First-principles data

1. TaWS$_{4}$, 2D sheet, at the lattice parameters of TaWSe$_{4}$: DFT-PBE mean nearest-neighbour distance 2.465 Å, vertical distance between the top and bottom atoms 3.051 Å, avg. NN distance at the S site (3 neighbors) 2.481 Å
2. monoclinic Ni$_{2}$GeSi (space group P2$_{1}$/m, #11): MACE-MPA-0 (machine-learned potential) Hill-averaged shear modulus G$_{H}$ 65.95 GPa, E$_{VRH}$ 172.5 GPa, isotropic Poisson ratio (VRH) 0.308, longitudinal acoustic velocity (polycrystalline average) 5.817 km s⁻¹, polycrystalline transverse sound velocity 3.064 km s⁻¹, Debye temperature from elastic constants 435.0 K
3. cubic LaS (space group Fm$\bar{3}$m, #225), at the lattice parameters of LaSe: DFT-PBEsol mean nearest-neighbour distance 3.010 Å, avg. NN distance at the S site (6 neighbors) 3.010 Å
4. orthorhombic Cu$_{2}$AlGaO$_{4}$ (space group Imm2, #44), +1% (001) biaxial strain: DFT-r2SCAN unit cell dimension a 2.935 Å, lattice parameter b 23.00 Å, length of lattice vector c 5.017 Å, mass per unit volume 5.643 g cm⁻³, mean nearest-neighbour distance 1.895 Å, minimum first-shell coordination distance d$_{min}$ of Cu 1.875 Å
5. hexagonal WSSe (space group P$\bar{6}$m2, #187), +1.5% (0001) biaxial strain: PBE+D3(BJ) calculated direct band gap 1.340 eV; vs experiment: WSSe (alloy, P63/mmc): optical gap 1.77 eV (1 layer, micro-photoluminescence peak)
6. monoclinic NbTiV$_{2}$O$_{8}$ (space group Pm, #6): DFT-r2SCAN mean atomic volume 11 Å3/atom
7. Ta2TiC2 (space group R-3m): PET-OMat-S (machine-learned potential) mean atomic volume 13 Å3/atom
8. monoclinic Bi$_{4}$AsO$_{4}$Br (space group C2/m, #12), -3% strain along [100], no Poisson relaxation: SevenNet-0 (machine-learned potential) E$_{strain}$ 5.132 meV per atom, longitudinal stress in uniaxial tension (+) or compression (−) -2.866 GPa
9. FeS (space group P-62c): DFT (LDA) (remark: doubtful: it includes the strain energy of another functional's geometry) formation energy -0.5 eV/atom; vs experiment: FeS (α, P-62c): formation enthalpy -0.4926 eV/atom (298.15 K)
10. orthorhombic HfSiO$_{4}$ (space group Cmmm, #65): DFT-PBEsol formation energy -3.0 eV/atom; vs experiment: HfSiO4 (hafnon (zircon structure), I41/amd): formation enthalpy -2050.6 kJ/mol (298 K, drop solution calorimetry)
11. Ag2AuAl (space group P3m1), at 2.5 GPa: rev-vdW-DF2 (remark: doubtful) mean Fermi velocity ⟨v$_{F}$⟩ 11.06 10⁵ m/s
12. tetragonal La$_{2}$RuAlO$_{6}$ (space group I4/m, #87), (001) biaxial strain, ε$_{∥}$ = +1.5%, ε$_{⊥}$ = 0: DFT-PBE density of electronic states g(E) within roughly 0.2 eV on either side of the Fermi level 0.425 states/eV per atom, spin polarization near E$_{F}$ -91.58 %, largest single-site spin moment (m$_{max}$) 0.763 μ_B
13. orthorhombic Mn$_{4}$NiO$_{5}$ (space group Amm2, #38): PBE+U formation energy -1.8 eV/atom
14. cubic Mn$_{3}$GeC (space group Pm$\bar{3}$m, #221): DFT-PBE net spin moment 0.6 μB/atom
15. ZrSiCSn, 2D sheet: DFT-PBE density of electronic states g(E) within roughly 0.2 eV on either side of the Fermi level 1.008 states/eV per atom
16. Mn2Ta2O7 (space group Fd-3m), no spin: DFT-r2SCAN (remark: doubtful: it includes the strain energy of another functional's geometry) energy referenced to the solution from a ferromagnetic initial guess 4149 meV per Mn atom
17. orthorhombic La$_{2}$YAl$_{3}$O$_{9}$ (space group Cmmm, #65), +1.6% (001) biaxial strain: DFT-PBE E$_{strain}$ 6.024 meV per atom, avg. in-plane stress (+ = tension) 5.492 GPa
18. monoclinic In$_{2}$Al$_{2}$As$_{2}$SbP (space group Pm, #6), +1% (100) biaxial strain: DFT-PBE unit cell dimension a 5.952 Å, lattice parameter b 4.293 Å, length of lattice vector c 8.595 Å, mass per unit volume 4.432 g cm⁻³, mean nearest-neighbour distance 2.532 Å, minimum first-shell coordination distance d$_{min}$ of P 2.421 Å
19. In4Se3S (space group P3m1), +2% biaxial strain in the (0001) plane: PBE+D3(BJ) lattice strain perpendicular to the (0001) planes -1.689 %
20. HgCr2Al2O7 (space group C2/c): PBE+U formation energy -2.3 eV/atom
21. magnetite (Fe$_{3}$O$_{4}$), +2% strain along [001], no Poisson relaxation: DFT-PBEsol (remark: doubtful) E$_{strain}$ 2.930 meV per atom
22. W3MoS8 (space group P-6m2), +1% uniaxial strain along [1-100], other dimensions held: GFN1-xTB (tight binding) lowest zone-center optical phonon frequency (negative if imaginary) 14.65 1/cm
23. monoclinic AuAsP$_{2}$S$_{7}$ (space group C2, #5): r2SCAN+rVV10 directionally averaged hole effective mass (harmonic mean) 0.790 m0
24. tetragonal Rb$_{2}$ClBr (space group P4/mmm, #123): HSE06+D3(BJ) calculated energy band gap 5.3 eV
25. rhombohedral NaYbTe$_{2}$ (space group R$\bar{3}$m, #166): DFT-r2SCAN (remark: 4f levels left out) directionally averaged hole effective mass (harmonic mean) 0.333 m0
26. orthorhombic Ca$_{2}$ZrTiO$_{6}$ (space group Pmm2, #25): DFT-PBE (remark: doubtful) directionally averaged hole effective mass (harmonic mean) 1.755 m0
27. tetragonal InAl$_{3}$Sb$_{4}$ (space group P$\bar{4}$m2, #115), at the lattice parameters of GaAl$_{3}$Sb$_{4}$: DFT (LDA) C33 89.05 GPa, C44 35.62 GPa
28. rhombohedral SnZnS$_{2}$ (space group R$\bar{3}$m, #166): DFT (LDA) calculated direct band gap 0.621 eV
29. monoclinic Ge$_{2}$Sc$_{2}$STe$_{4}$ (space group Cm, #8): DFT-PBE mass per unit volume 5.174 g cm⁻³, mean nearest-neighbour distance 2.750 Å, unit cell dimension a 13.04 Å, lattice parameter b 5.854 Å, length of lattice vector c 9.109 Å, conventional unit cell angle β 134.1 deg
30. monoclinic B$_{6}$AlSb$_{7}$ (space group Cm, #8): PET-OMat-S (machine-learned potential) formation energy 0.4 eV/atom
31. orthorhombic WMo$_{2}$N$_{3}$ (space group Cmc2$_{1}$, #36), pressure: 5 GPa: DFT-PBEsol mean atomic volume 10 Å3/atom
32. MgSb2O5 (space group Cmcm): DFT-PBE density of electronic states g(E) within roughly 0.4 eV on either side of the Fermi level 0.209 states/eV per atom